Crystal	Symmetry	Method	Remark	ω_max(Γ) [cm^-1]	expt.
Ta₂VN₃	P6̄	GGA-PBEsol	without LO-TO splitting	699	-
RbLaS₂	R3̄m	PET-OMAD-S (machine-learned potential)	without LO-TO splitting	202	-
MgCu2-type ZrW₂	-	GGA-PBEsol	without LO-TO splitting	266	-
RuTe2	Pa-3	PET-OMAD-S (machine-learned potential)	without LO-TO splitting	224	highest zone-centre phonon = 247 cm⁻¹ (single crystal, 80 K, far-infrared reflectance peak)